Simulation summary

crystal & symmetry & case & theory & remark & result & measured \\
\hline
In4S2Se3Te & Pm, monoclinic & - & r2SCAN+rVV10 & - & median energy of the optical transitions 4.405 eV & - \\
Mg3Zn4Si2 & P-62m & - & hybrid DFT (HSE06) & - & calculated band gap 0.00 eV & - \\
Mg2CuAs2O8 & P-1, triclinic & - & DFT (r2SCAN) & - & magnetic moment 0.08 μB/atom & - \\
Ba2CuO2F2 & I4/mmm, tetragonal & - & DFT (r2SCAN) & - & lattice constant a 3.913 Å; lattice constant c 14.61 Å; density 6.062 g/cm³; mean distance to the nearest neighbour 2.385 Å; shortest distance from Cu to its first shell of neighbours 1.957 Å; longest distance from Cu to its first shell of neighbours 1.957 Å & - \\
C6H28N6S6Sn2 & P-1, triclinic & - & DFT (r2SCAN) & - & formation energy -0.30 eV/atom & - \\
Na4SrTe2F2 & P4/mmm, tetragonal & - & SevenNet-0+D3(BJ) (machine-learned potential) & - & formation energy -1.64 eV/atom & - \\
Sc-Pd-Ni-Ga compound ScPdNiGa & F-43m, cubic & - & MACE-MPA-0 (machine-learned potential) & - & longitudinal speed of sound in a polycrystal 4.628 km/s; transverse speed of sound in a polycrystal 1.856 km/s; elastic Debye temperature 252.9 K & - \\
TeAsI & P21/m, monoclinic & - & GLLB-SC & - & hole mass (harmonic mean over directions) 0.795 m_e & - \\
SiSe & F-43m & - & vdW-DF & - & calculated band gap 0.00 eV & - \\
scandium indium gallium nitride (ScInGa2N4) & P4/mmm, tetragonal & - & DFT (PBEsol) & - & volume 10.9 Å³/atom & - \\
NaBrF6 & R-3m, rhombohedral & - & DFT-LDA & doubtful: the cell is unstable against strain in DFT & elastic constant C11 19.23 GPa; elastic constant C12 61.26 GPa; elastic constant C13 27.43 GPa; elastic constant C33 77.93 GPa; elastic constant C44 10.90 GPa & - \\
Nb-Mn-Co-Zn compound Nb3Mn5Co3Zn & P3m1, trigonal & +1.5% uniaxial strain along [0001], other dimensions held & DFT (PBEsol) & - & density of states within about 0.4 eV of the Fermi level 1.185 states/eV per atom; spin polarisation near the Fermi level -3.90 %; largest spin moment on one atom 0.785 μB; energy relative to the unstrained cell 3.174 meV/atom; uniaxial stress, positive in tension 5.539 GPa & - \\
Hf4ZrTiN4O6 & Cm, monoclinic & at 2 GPa & DFT (PBEsol) & - & volume 13.3 Å³/atom & - \\
Ti-Nb-Al compound TiNb5Al2 & P-4m2, tetragonal & - & SevenNet-l3i5 (machine-learned potential) & - & volume 17.5 Å³/atom & - \\
CH6BF4N3 & R3m & at 2 GPa & r2SCAN+D3(BJ) & - & volume 8.0 Å³/atom & CH6BF4N3 (R3m) at ambient pressure: volume = 9.73 Å³/atom (diffraction) \\
GaAl6NAs6 & Cm, monoclinic & on the lattice of GaAl6NP6 & hybrid DFT (HSE06) & - & calculated band gap 1.06 eV & - \\